In the lab, BaKB5O9 (P21/c) shows a volume of 12.29 Å³/atom (296 K, diffraction). Within rVV10, BaKB5O9 (space group P2_1/c, no. 14) is found to have a volume of 12.4 Å³ per atom. Within RPBE, cubic perovskite potassium zinc fluoride is found to have a formation energy of -2.45 eV per atom. Within r²SCAN+D3, orthoferrite ytterbium ferrite (space group Pnma, no. 62) is found to have a formation energy of -2.62 eV per atom. Within HSE06+D3, CuLa3O2S3 (space group Pnma, no. 62) is found to have a formation energy of -2.70 eV per atom. Within r²SCAN0, lithium metagermanate (space group Cmc2_1, no. 36) is found to have an elastic constant C33 of 147 GPa, an elastic constant C44 of 60.5 GPa and an elastic constant C66 of 39.8 GPa. As measured, Mo2N (I41/amd) has a volume of 11.76 Å³/atom (diffraction). Within r²SCAN+rVV10, dimolybdenum nitride (space group I4_1/amd, no. 141) is found to have a volume of 11.9 Å³ per atom. skutterudite Os4CeP12 was studied in PBE0 (remark: in its own antiferromagnetic order), where its net magnetic moment equals 0.00 μB per atom. Experimentally, Cu2ZnSnS4 (I-4) has a volume of 20.02 Å³/atom (293 K, diffraction). kesterite-type CZTS was studied in revPBE, where its volume equals 21.0 Å³ per atom.